First-principles data

Q: What does r2SCAN meta-GGA give for Ag1 Na1 O2 (Cmme, #67)?
A: The volume per atom is 13.4 A^3/atom.

Q: What does r2SCAN meta-GGA give for B2 Ca1 O4 (P21/c, #14)?
A: The volume per atom is 9.0 A^3/atom.
In the lab, B2 Ca1 O4 (Pccn) shows a volume of 10.35 Å³/atom (diffraction).

Q: What does r2SCAN meta-GGA give for Al1 P1 (I-43d, #220)?
A: The volume per atom is 19.8 A^3/atom.

Task: estimate the r²SCAN+rVV10 result for Ca1 F6 Hg2 (P-62m, #189).
Answer: volume per atom 12.3 A^3/atom

Q: What does DFT (PBE) give for delafossite CuScO2 (R-3m, #166)?
A: The volume per atom is 13.0 A^3/atom.
Measurements on it find a volume of 12.75 Å³/atom (diffraction).

Q: What does DFT (PBE) give for B1 Rh1 W1 (Pnma, #62)?
A: The volume per atom is 11.8 A^3/atom.

Task: estimate the rev-vdW-DF2 result for Ge1 Na1 P1 (P63mc, #186).
Answer: volume per atom 21.8 A^3/atom

Q: What does r²SCAN+rVV10 give for Br1 N1 Zr1 (R-3m, #166)?
A: The volume per atom is 18.7 A^3/atom.
Experimentally, Br1 N1 Zr1 (Pmmn) has a volume of 21.37 Å³/atom (diffraction).

Task: estimate the r²SCAN+U result for Mg1 Mn1 O5 Sr2 (Amm2, #38).
Answer: volume per atom 13.9 A^3/atom

Task: estimate the r2SCAN meta-GGA result for Cd1 O6 Sr2 W1 (C2/m, #12).
Answer: volume per atom 13.7 A^3/atom

Task: estimate the HSE06 hybrid DFT result for inverse spinel CuFe2O4 (Imma).
Answer: volume per atom 10.5 A^3/atom

Task: estimate the HSE06 hybrid DFT result for Li2 O12 Sr2 W3 (R32, #155).
Answer: volume per atom 19.5 A^3/atom

Q: What does rev-vdW-DF2 give for SCl6 (R3m)?
A: The volume per atom is 34.0 A^3/atom.

Task: estimate the r2SCAN meta-GGA result for Ge2 Y2 Zr1 (P4/mbm, #127).
Answer: volume per atom 22.9 A^3/atom

Task: estimate the r²SCAN+rVV10 result for LiNbO3-type LiReO3.
Answer: volume per atom 9.9 A^3/atom

Q: What does r2SCAN meta-GGA give for Fe2 Ga1 Sc1 (Fm-3m, #225) (spin-unpolarized)?
A: The volume per atom is 13.1 A^3/atom.

Q: What does r2SCAN meta-GGA give for O1 Zr5 (P-3, #147)?
A: The volume per atom is 19.9 A^3/atom.

Task: estimate the r²SCAN+rVV10 result for ilmenite-type LiAsO3.
Answer: volume per atom 9.3 A^3/atom
In experiments on LiAsO3 (R-3), the volume is 9.48 Å³/atom (diffraction).

Task: estimate the r2SCAN meta-GGA result for Ca2LaCu6 (P6/mmm).
Answer: volume per atom 19.9 A^3/atom

Task: estimate the DFT (PBE) result for KNaTeO3 (P63).
Answer: volume per atom 18.3 A^3/atom

Q: What does DFT (PBE) give for Rb2Se (P63mc)?
A: The volume per atom is 43.8 A^3/atom.
As measured, Rb2Se (Fm-3m) has a volume of 42.97 Å³/atom (diffraction).

Q: What does r2SCAN meta-GGA give for RbSiON (Pca21)?
A: The volume per atom is 14.6 A^3/atom.

Task: estimate the r2SCAN meta-GGA result for B1 Co3 Ni1 U1 (P6/mmm, #191).
Answer: volume per atom 11.9 A^3/atom

Task: estimate the r2SCAN meta-GGA result for As1 O6 Sb1 Tl2 (P-31c, #163).
Answer: volume per atom 17.5 A^3/atom

Task: estimate the DFT (PBE) result for As1 Na1 Sn1 (P63mc, #186).
Answer: volume per atom 28.2 A^3/atom

Task: estimate the r²SCANh result for Ac1 O6 Ra2 Sb1 (I4/m, #87).
Answer: volume per atom 17.2 A^3/atom

Task: estimate the r2SCAN meta-GGA result for K2 Pt1 S4 Si1 (I4/mcm, #140).
Answer: volume per atom 23.2 A^3/atom

Task: estimate the r2SCAN meta-GGA result for As1 Ge2 Ni1 Sr1 (I4mm, #107).
Answer: volume per atom 19.2 A^3/atom

Q: What does HSE06 hybrid DFT give for Al1 La3 Mg1 S7 (P63, #173)?
A: The volume per atom is 23.0 A^3/atom.

Task: estimate the r2SCAN meta-GGA result for Nb3F14 (C2/m).
Answer: volume per atom 13.9 A^3/atom

Q: What does r²SCAN+U give for Cr10 O16 Sr3 (P21/m, #11)?
A: The volume per atom is 11.0 A^3/atom.

Task: estimate the r2SCAN meta-GGA result for C7 Os2 W10 (R-3m, #166).
Answer: volume per atom 11.7 A^3/atom